With rMS-RPBEl, we obtain for Au2Cu2In (C2/m) a density of states N(E) averaged over approximately EF ± 0.2 eV of 0.291 states/eV per atom.

With optB88-vdW, we obtain for GaBNP (P3m1) (-1.2% biaxial strain in the (0001) plane) a calculated band gap Eg of 0.65 eV.

As measured, V2O5 (Pmmn) has a = 3.545, b = 11.498, c = 4.345 Å (diffraction, on the paper's own axes) and a density of 3.357 g/cm³ (rhombic, 291 K). With r2SCAN, we obtain for shcherbinaite (vanadium(V) oxide) a length of lattice vector a of 3.541 angstrom, a mass per unit volume of 3.386 g/cm3, an avg. NN distance rNN of 1.687 angstrom and a longest O–neighbour distance in the first coordination sphere of 2.028 angstrom.

Calculations on K4GaBr5 (potassium gallium bromide) (I4) (+2% biaxial strain in the (001) plane) with r2SCAN yield a length of lattice vector a of 10.56 angstrom, a c-axis lattice parameter of 6.550 angstrom, a mass per unit volume of 2.846 g/cm3, an avg. NN distance rNN of 3.169 angstrom, a shortest Ga–neighbor distance in the first coordination shell of 2.764 angstrom and a longest Ga–neighbour distance in the first coordination sphere of 3.299 angstrom.

With r2SCAN, we obtain for Ni3Sn4 (C2/m) (at 20 GPa) a longest Ni–neighbour distance in the first coordination sphere of 2.624 angstrom and a volume strain εV of -12.14 %.

With r2SCAN, we obtain for ordered CsBr0.75I0.25 (Cmmm) an enthalpy of formation of -2.06 eV per atom.

With PBEsol, we obtain for TiRhGa intermetallic (P63/mmc) a density of states N(E) averaged over approximately EF ± 0.2 eV of 0.591 states/eV per atom, a Hill-averaged shear modulus GH of 61.05 GPa, a Young's modulus E in the Hill approximation of 164.9 GPa, a second-order elastic constant C11 of 315.8 GPa, a second-order elastic constant C12 of 166.9 GPa and a second-order elastic constant C13 of 93.05 GPa.

With r²SCAN+SOC, we obtain for LaBrClI (Pm) (+1.12% shear strain between [100] and [010]) a calculated band gap Eg of 2.74 eV.

Calculations on Sn4GeTe5 (I4) (+3.38% shear strain between [100] and [001]) with PBEsol yield an elastic strain energy of 1.377 meV per atom and a shearing stress of 0.452 GPa.

With HSE12s, we obtain for RhCu5 intermetallic (Cmmm) (remark: without LO-TO splitting) a highest-frequency Γ mode without LO–TO splitting of 235 1/cm.

Calculations on Na3AsS4 (sodium thioarsenate) (Pmn21) with PBEsol+D3(BJ) yield an enthalpy of formation of -0.79 eV per atom.

With r2SCAN, we obtain for Li3YSc2S3Te3 (P31m) (+0.8% biaxial strain in the (10-10) plane) a calculated band gap Eg of 1.48 eV.

With LDA, we obtain for fcc gold (+1.5% biaxial strain in the (111) plane) a (ρλ)_ab of 8.367 10⁻¹⁶ Ω m², a ρλ along the c-axis of 8.278 10⁻¹⁶ Ω m² and an average in-plane stress (tensile positive) of 2.298 GPa.

Calculations on Ga3BP4 (P-4m2) with MACE-MPA-0+D3(BJ) (machine-learned potential) yield a B0 of 95 GPa.

With HSE12s, we obtain for ordered Sn0.5Ge2.5C (Cmm2) (at 8 GPa) (remark: doubtful: the cell's symmetry or starting geometry may have kept it from a lower structure) a cell volume per atom of 16.6 A^3/atom.

With SG4, we obtain for RbLi2YCl6 (R-3) (at 4 GPa) an εs of 6.5.

Calculations on Ga2BAs3 (Imm2) (on the lattice of Ga2BP3) with r2SCAN yield an avg. NN distance rNN of 2.126 angstrom and a mean first-shell distance ⟨R⟩ for the As site of 2.149 angstrom.

With r²SCAN+D4, we obtain for BaSO4 (barium sulfate) (Cmcm) an electron effective mass of 0.51 m_0.

Calculations on Mg2AgInSe4 (magnesium silver indium selenide) (I-42m) (at 4 GPa) with PBEsol (remark: doubtful) yield an εs of 8.8.

With PBEsol, we obtain for Mg2Cd4SeS3Te2 (P1) an enthalpy of formation of -0.72 eV per atom.

Calculations on Pt3Au6ZnHg2 intermetallic (Cmm2) (-1% biaxial strain in the (100) plane) with GAM (remark: doubtful) yield an elastic strain energy of 1.288 meV per atom.

Experiment gives CaSiN2 (orthorhombic, Pbca) an optical gap of 4.16 eV (approximate value, diffuse reflection spectrum). With B3PW91, we obtain for CaSiN2 (I-42d) a calculated band gap Eg of 5.73 eV.

Calculations on BeZn3S4 (beryllium zinc sulfide) (R3m) with HSE06 (remark: doubtful: it includes the strain energy of another functional's geometry) yield an enthalpy of formation of -0.96 eV per atom.

With PBEsol, we obtain for ZnSiO3 (zinc metasilicate) (Amm2) a Hill-averaged shear modulus GH of 43.80 GPa, a Young's modulus E in the Hill approximation of 115.9 GPa, a Poisson's ratio from the Hill-averaged bulk and shear moduli of 0.323, a polycrystalline longitudinal sound velocity of 6.819 km/s and an aggregate shear-wave velocity VS of 3.487 km/s.